Computed values

PBEsol gives tetragonal Ag2 Al2 La1 [I4/mmm] (uniaxially strained by +2% along [110]) a min. optical phonon freq. at Γ (imag. as negative) of 48.80 cm^-1.

PET-OMat-S+D3(BJ) (machine-learned potential) gives tetragonal ordered Ba₀.₈Ca₀.₂Se [I4/mmm] a C44 of 15.36 GPa, a Poisson's ratio ν_H in the Hill approximation of 0.258, a longitudinal wave velocity of the polycrystalline aggregate of 3.842 km s⁻¹, a v_t (polycrystal) of 2.195 km s⁻¹ and a Debye characteristic temperature from elastic data of 223.8 K.

r2SCAN predicts that hexagonal strontium sulfide [P6₃/mmc] has a volume of 27.9 Å³ per atom. Experiment gives SrS (Fm-3m) a volume of 27.26 Å³/atom (diffraction).

PBEsol gives monoclinic Co1 Pt3 [C2/m] (ε_biax = +2.4% in the (001) plane) a DOS near E_F (about ±0.2 eV) of 1.202 states/eV per atom, a ⟨v_F⟩ of 3.255 10⁵ m/s, an electron spin polarization in an energy window around E_F of -31.85 %, a largest single-site spin moment (m_max) of 2.056 Bohr magnetons, a ΔE vs. the undeformed cell of 18.67 meV per atom and a mean in-plane stress σ_∥ (positive = tensile) of 8.322 GPa. Experiment gives unstrained Co1 Pt3 (L1_2 ordered, Pm-3m) an ordered moment of 1.64 μB (for Co, bulk, chemically ordered, polarized neutron scattering).